Task: estimate the PET-OMat-S (machine-learned potential) result for hexagonal Gd2O3 (space group No. 164) (-3.6% equibiaxial strain in (10-10)) (remark: without LO-TO splitting).
Answer: ω_max(Γ) 481 cm^-1
In the lab, unstrained Gd2O3 (Ia-3) shows a highest zone-centre phonon of 569 cm⁻¹ (powder, Raman).

Q: What does BLYP give for TaS (space group P63/mmc)?
A: The volume is 16 Å³ per atom.

Q: What does PBEsol+SOC give for Cd2MnI5Cl (space group No. 8) (uniaxial [100] strain of -3%)?
A: The net magnetization is 0.6 μB/atom.

Task: estimate the HSE06 hybrid DFT result for Ba2MgSeO6 (space group No. 225).
Answer: calculated minimum direct band gap 2.887 eV, VRH shear modulus G 77.24 GPa, E_VRH 193.2 GPa, elastic stiffness coefficient c11 190.5 GPa, elastic stiffness coefficient c12 98.69 GPa and elastic stiffness coefficient c44 109.4 GPa